Calculated properties

Compound	Symmetry	System	Theory	Remark	Result	measured
Ba3Sr3P3ICl2	Cm	-	PBEsol	without LO-TO splitting	highest phonon wavenumber at q = 0 (without LO–TO splitting) 247 cm^-1	-
ordered Mg₀.₂₅Cd₀.₅Hg₀.₂₅S	Pm	+2.4% uniaxial strain along [001]	LDA	-	strain energy E_s 2.039 meV per atom; uniaxial normal stress (compression negative) 1.181 GPa	-
Sr₃BPO₃	P6₃/mmc	-	HSE06	-	calculated minimum direct band gap 3.178 eV	-
MoPdZn₂	P4/mmm	-	HSE06	-	DOS within ~0.2 eV of E_F 0.411 states/eV per atom; average band velocity magnitude at E_F 6.229 10⁵ m/s; isotropic shear modulus μ (Hill approximation) 59.94 GPa; polycrystalline Young's modulus (Hill) 160.6 GPa; elastic tensor component C11 304.4 GPa; elastic tensor component C12 80.54 GPa	-
Na4OCl2	I4/mmm	-	N12	-	formation enthalpy -1.46 eV/atom	-
RbLiZnO₂	P3m1	on the lattice of KLiZnO2	HSE06	-	calculated energy band gap 3.77 eV	-
HgZnSe2	P-4m2	at 1.5 GPa	LDA	-	volume per atom 24.0 Å3/atom	-
NaCaBN₂	I4̄m2	-	N12	-	calculated minimum direct band gap 2.409 eV	-
HfZr₂VN₄	P3m1	-	r²SCAN	-	basal-plane ρ_e-ph at room temperature 134.6 uOhm cm; c-axis resistivity due to electron-phonon scattering at room temperature 67.02 uOhm cm; e-ph coupling constant 1.050; electron MFP at room temperature 1.726 nm	-
sulvanite-type Cu₃VTe₄	-	-	r²SCAN	-	lattice parameter along the a axis 5.907 Å; density ρ 6.059 g/cm3; average nearest-neighbour interatomic distance 2.559 Å; average bond length from Cu to its 4 closest atoms 2.559 Å	a = 5.859 Å (powder)
ZrS2	I4/m	-	PBEsol	without LO-TO splitting	highest phonon wavenumber at q = 0 (without LO–TO splitting) 391 cm^-1	ZrS2 (P-3m1): highest zone-centre phonon = 335 cm⁻¹ (Raman at room temperature)
TiTaHfRu₃	P3m1	-	r²SCAN	-	electron-phonon resistivity at 300 K 24.4 uOhm cm	-
CdPSe₃	R3̄	-	DD-r²SCANH	-	calculated minimum direct band gap 2.784 eV	-
PbGe₇	R3	-	PBEsol	-	compression modulus 50 GPa	-
Mo₂RuAl	P4mm	-	HSE06	-	DOS within ~0.2 eV of E_F 0.637 states/eV per atom; average band velocity magnitude at E_F 3.553 10⁵ m/s	-
Ga4P3Sb	P3m1	-	PBE0-1/3	-	calculated minimum direct band gap 1.448 eV	-